First-principles data

PBEsol run on InGaAlAs3 (P3m1), (11-20) surface, 6.2 Å film finished: CBM depth below vacuum = 4.8 eV
PET-OMAD-S (machine-learned potential) run on CuAg3Cl4 (P-43m) finished: mean atomic volume = 24 Å³ per atom
r²SCAN run on Rb2PtI6 (#225), neutral iodine self-interstitial, supercell size: 36 atoms (remark: doubtful: the moment doesn't fit the electron count, so bands are partly filled on this k-mesh) finished: calculated gap between the highest occupied and lowest unoccupied levels = 0.000 eV
PBEsol run on Pt2Ga3 (0001) (#164), 10.4 Å thick layer finished: mean NN distance = 2.562 Å, extent of the slab's atomic coordinates along the surface normal = 8.795 Å, smallest interatomic separation = 2.519 Å
PET-OMat-S (machine-learned potential) run on Fe2CoNiB4 (Pm), neutral Co vacancy, 32-atom cell, from the pure elements finished: E_f = 1.8 eV
PBE run on Nb2CN (11-20) (#156), 6.6 Å thick layer finished: mean NN distance = 1.990 Å, extent of the slab's atomic coordinates along the surface normal = 4.994 Å, smallest interatomic separation = 1.949 Å
PBE run on InGaSb2 (11-20) (#156), 4.5 Å thick layer finished: mean NN distance = 2.691 Å, extent of the slab's atomic coordinates along the surface normal = 3.057 Å, smallest interatomic separation = 2.646 Å
rev-vdW-DF2 run on TiMoS3Se (P3m1), neutral Se-on-S antisite (site 1 of 6), 36-atom cell, from the pure elements finished: E_f = 0.5 eV
PBE run on CdMnTe2 (11-20) (#156), 9.0 Å thick layer (remark: not the ground state) finished: total magnetic moment per atom = 1.2 Bohr magnetons per atom
PBE run on Al2BN3, sheet finished: CBM depth below vacuum = 2.1 eV
PBEsol run on Zn2SeS (#115) finished: highest phonon frequency at q = 0 for the cell used in the calculation = 303.3 1/cm, ZnS–ZnSe mixing energy (F-43m endmembers as reference) = 9.698 meV atom⁻¹
PBE run on zinc-blende CdSe (F-43m) finished: mean atomic volume = 30 Å³ per atom [observed: CdSe (P63mc): volume = 28.05 Å³/atom (diffraction)]
PBEsol run on Ti2CSn MAX phase (P63/mmc), Ge substituting for Sn, under +1.6% of biaxial strain in the (0001) plane (on the ordered crystal's own axes), 1 in 8 finished: N(E) within ~0.4 eV of E_F = 0.490 states/eV per atom
PBEsol run on HfWO4 (001) (#4), 10.3 Å thick layer finished: surface energy = 2.3 J m⁻²
LDA run on Hf2ZrS6 (#12), sheet, layer number N = 1 finished: CBM depth below vacuum = 5.5 eV
PET-MAD-S 1.6 (machine-learned potential) run on SnSi5Ge5C (#6) finished: G_VRH = 47.38 GPa, E_VRH = 118.9 GPa, highest phonon frequency at q = 0 for the cell used in the calculation = 707.9 1/cm, SnSi5Ge6–SnSi5C6 mixing energy (Pm endmembers as reference) = 184.2 meV atom⁻¹, polycrystalline Poisson's ratio ν (Hill average) = 0.255, H_V (empirical estimate) = 7.154 GPa
PBE run on TlBiTe2 (#166) finished: unit-cell edge length a = 4.584 Å, c = 23.94 Å, mass density = 7.645 g/cc, mean NN distance = 3.252 Å, smallest interatomic separation = 3.185 Å [observed: a = 4.526, c = 23.116 Å (CsCl2I type), density = 8.15 g/cm³ (X-ray density)]
PBE run on MgFeB4 (11-20) (#191), 6.0 Å thick layer finished: calculated E_gap = 0.0 eV
PBEsol run on CoNiSi2 (#4) finished: unit-cell edge length a = 4.413 Å, b-axis length = 4.420 Å, c = 4.423 Å, mass density = 6.689 g/cc, mean NN distance = 2.318 Å, angle β between the conventional lattice vectors a and c = 90.24 deg
rev-vdW-DF2 run on Sr2NCl (#166), sulfur-for-nitrogen substitution, 1-in-7 replacement (remark: doubtful: it includes the strain energy of another functional's geometry) finished: energy of substitution = -1.1 eV
LDA run on GaAlP2 (11-20) (#156), 5.8 Å thick layer finished: CBM depth below vacuum = 4.7 eV
PBE run on NbN, (10-10) film, ≈8 Å thick, Nb → Mo substitution at the outermost Nb sites finished: work function φ = 3.8 eV
r²SCAN run on rock-salt TaC, neutral oxygen interstitial, supercell size: 32 atoms finished: N(E) within ~0.4 eV of E_F = 0.280 states/eV per atom
LDA run on rock-salt CsCl (001) (#225), 13.8 Å thick layer (remark: doubtful: it includes the strain energy of another functional's geometry) finished: surface energy = 0.2 J m⁻²